Compound  Space group  System  Functional  Remark  Result  measured
NbZr4N5  No. 71  -  SevenNet-0 (machine-learned potential)  -  shear modulus (Hill average) 86.03 GPa; Young's modulus (Hill average) 233.8 GPa; Poisson's ratio (Hill average) 0.359; longitudinal speed of sound in a polycrystal 7.343 km/s; transverse speed of sound in a polycrystal 3.445 km/s; elastic Debye temperature 503.0 K  -
ordered W0.75Mo0.25Te2  No. 6  +3% equibiaxial strain in (001)  LDA  -  computed band gap 0.00 eV  -
ordered Hf0.5Zr0.5O2  No. 59  under uniaxial strain of +0.5% in the [100] direction  AM05  doubtful  hole mass (harmonic mean over directions) 1.143 m_e  -
ordered Na0.5Li0.5LaSn2O6  No. 6  -  GGA-PBEsol  -  density 6.314 g/cm³; mean distance to the nearest neighbour 2.108 Å; lattice constant a 5.586 Å; lattice constant b 8.051 Å; lattice constant c 5.699 Å; β of the conventional cell 90.20 °  -
wurtzite ZnTe  P63mc  -  PET-OMAD-S (machine-learned potential)  -  bulk modulus 48 GPa  ZnTe (zinc blende (ZnTe-I), F-43m): bulk modulus = 50.6 GPa (powder, high-pressure XRD)
HfO2  Pca21  -1% uniaxial strain along [100]  GGA-PBE  -  lattice constant a 5.215 Å; lattice constant b 5.063 Å; lattice constant c 5.088 Å; density 10.41 g/cm³; mean distance to the nearest neighbour 2.069 Å; shortest distance from O to its first shell of neighbours 2.041 Å  unstrained HfO2 (phase not stated): density = 10.2 g/cm³
cubic perovskite BaTiO3  -  under uniaxial strain of +1% in the [001] direction  revPBE  doubtful  hole mass (harmonic mean over directions) 1.120 m_e  -
GePbC  No. 156  -  GGA-PBEsol  -  density of states at the Fermi level 0.373 states/eV per atom  -